Calculated properties

When rhombohedral ordered Ba0.5Sr0.5O (R-3m) (-4.5% biaxial strain in the (0001) plane) is calculated with rigid-ion Morse (force field), the average volume per atom is 17.9 A^3/atom.
When GaAlAs2 (Cm) (P1 order) is calculated with PBE, the unit cell dimension a is 21.08 Å, the b lattice parameter is 4.062 Å, the lattice parameter c is 7.027 Å, the crystallographic density Dx is 4.328 g/cm³, the mean nearest-neighbour distance is 2.483 Å and the lattice angle β of the conventional cell is 109.4 degrees.
When tetragonal HfO2 (P4_2/nmc) is calculated with PBEsol, the relative energy (fluorite-type polymorph taken as zero) is -23.00 meV atom⁻¹.
When cubic BiAgLi2 (F-43m) is calculated with PBEsol, the DOS within ~0.2 eV of EF is 0.068 states/eV per atom.
When tetragonal SnHf2SiO8 (I-4m2) (-1% biaxial strain in the (001) plane) is calculated with r2SCAN, the strain energy per atom is 3.140 meV atom⁻¹ and the mean in-plane stress (negative in compression) is -3.972 GPa.
When trigonal ReMo3S5Se3 (P3m1) (+1.6% biaxial strain in the (0001) plane, other dimensions held) is calculated with PBE+D3(BJ), the net magnetization is 0.04 μ_B/atom.
We ran PET-OMat-S (machine-learned potential) on tetragonal FeTiSr2O6 (P4/mmm) (remark: without LO-TO splitting) and found that its top zone-centre optical mode is 600 cm-1.
When B20 MnSi (P213) (+1% biaxial strain in the (001) plane, other dimensions held) is calculated with PBE, the net magnetization is 0.50 μ_B/atom. As measured, unstrained MnSi (B20, P213) has a saturation moment per atom of 0.2 μB (spontaneous moment per Mn; helimagnetic in zero field).
When orthorhombic CrCS (Pmn2_1) (+0.8% biaxial strain in the (001) plane) is calculated with MACE-MPA-0 (machine-learned potential) (remark: doubtful: it relaxed to a cell whose proportions differ from the given one's by over 8%), the average volume per atom is 12.2 A^3/atom.
When rhombohedral ordered Ga0.5Al1.5O3 (R3) is calculated with HSE06@PBE, the calculated direct gap Eg,dir is 6.707 eV. Experimentally, Ga0.5Al1.5O3 (alloy, R-3c) has a band gap of 7.88 eV (film, XPS energy-loss onset).
We ran GFN1-xTB (tight binding) on 14H-SiC and found that its electron effective mass is 0.64 m_0. Experimentally, SiC (phase not stated) has an electron mass of 0.6 m_e (mean value).
We ran HSE06@PBE on rutile GeO2 (-3% biaxial strain in the (001) plane, other dimensions held) and found that its calculated direct gap Eg,dir is 3.687 eV. When unstrained GeO2 (rutile, P42/mnm) is measured, the band gap is 4.6 eV (single crystal, spectroscopic ellipsometry).
When tetragonal ordered Ga0.75Al0.25As (P-4m2) (-1% biaxial strain in the (001) plane) is calculated with r2SCAN+D3(BJ), the lowest ω_opt(Γ) (< 0 if imaginary) is 70.75 cm-1.
We ran rev-vdW-DF2 on RhCuAl (P3m1) (at 9 GPa) and found that its average volume per atom is 13.0 A^3/atom.
We ran r2SCAN+rVV10 on orthorhombic Nb4CN3 (Cmmm) and found that its calculated band gap Eg is 0.00 eV.
We ran r2SCAN+D3(BJ) on trigonal ordered SnS1.5Se0.5 (P3m1) and found that its hole effective mass (harmonic mean over directions) is 0.573 m_0.
We ran PBEsol on HfZrNb2Si4 (Pmmm) (at 3 GPa) and found that its unit cell dimension a is 3.677 Å, its b lattice parameter is 4.602 Å, its lattice parameter c is 7.558 Å, its crystallographic density Dx is 7.374 g/cm³, its mean nearest-neighbour distance is 2.615 Å and its d_min(Si–first shell) is 2.592 Å.
When tetragonal ordered Sn0.5Ge1.5Pb (I-4m2) is calculated with r2SCAN, the average volume per atom is 31.0 A^3/atom.
When rhombohedral AlGa2ScO6 (R3) is calculated with PBEsol, the lowest ω_opt(Γ) (< 0 if imaginary) is 184.4 cm-1, the mean clamped-ion dielectric constant is 4.255, the polarization-averaged long-wavelength refractive index is 2.063 and the birefringence (ne − no) is -0.051.
When rhombohedral LiNO3 (R3m) is calculated with HSE06@PBE, the calculated band gap Eg is 4.66 eV.
We ran PBE on rhombohedral MgSiAs2 (R-3m) (+3% biaxial strain in the (0001) plane, other dimensions held) and found that its DOS within ~0.2 eV of EF is 0.510 states/eV per atom, its average vF is 5.643 10⁵ m/s, its strain energy per atom is 18.37 meV atom⁻¹ and its mean in-plane stress (negative in compression) is 4.584 GPa.
When cubic GaAgPdTi (F-43m) is calculated with PBEsol, the enthalpy of formation is -0.34 eV atom⁻¹.
When RbLiSO (P3m1) is calculated with PBE, the crystallographic density Dx is 2.485 g/cm³, the mean nearest-neighbour distance is 2.133 Å, the unit cell dimension a is 4.628 Å, the lattice parameter c is 10.12 Å and the first-shell ⟨d⟩ at the Rb site is 3.103 Å.
When cubic Cd7Pt3 (Im-3m) is calculated with PET-OMAD-S (machine-learned potential), the average volume per atom is 20.6 A^3/atom.
We ran r2SCAN+rVV10 on hexagonal ordered Ge0.5Si0.5C (P-6m2) (+1.5% biaxial strain in the (0001) plane) and found that its strain energy per atom is 13.56 meV atom⁻¹ and its mean in-plane stress (negative in compression) is 9.341 GPa.
When orthorhombic CuIr (Cmmm) is calculated with PET-OMat-S (machine-learned potential) (remark: without LO-TO splitting), the top zone-centre optical mode is 231 cm-1.
We ran MACE-MPA-0 (machine-learned potential) on L12 Ni3Ge and found that its lowest ω_opt(Γ) (< 0 if imaginary) is 152.1 cm-1.
When Ga4P3As (P-4m2) (-1.6% biaxial strain in the (001) plane) is calculated with GFN1-xTB (tight binding) (remark: without LO-TO splitting), the top zone-centre optical mode is 345 cm-1.
We ran MACE-MPA-0 (machine-learned potential) on Mg2TiGeO6 (R3) and found that its arithmetic mean of the Voigt and Reuss shear moduli is 82.32 GPa, its isotropic Young's modulus in the Voigt–Reuss–Hill (VRH) scheme is 210.3 GPa, its second-order elastic constant C11 is 311.5 GPa, its second-order elastic constant C12 is 128.8 GPa, its second-order elastic constant C13 is 76.35 GPa and its second-order elastic constant C33 is 252.3 GPa.
We ran PBEsol on trigonal LuYO3 (P3m1) and found that its calculated band gap Eg is 4.31 eV.
When monoclinic Sn2Ge2SSe3 (Pm) (+2.25% shear strain between [001] and [100]) is calculated with LDA, the calculated band gap Eg is 0.75 eV.
When hexagonal Mg3S2Se (P-6m2) is calculated with PBEsol, the static k value is 16.9.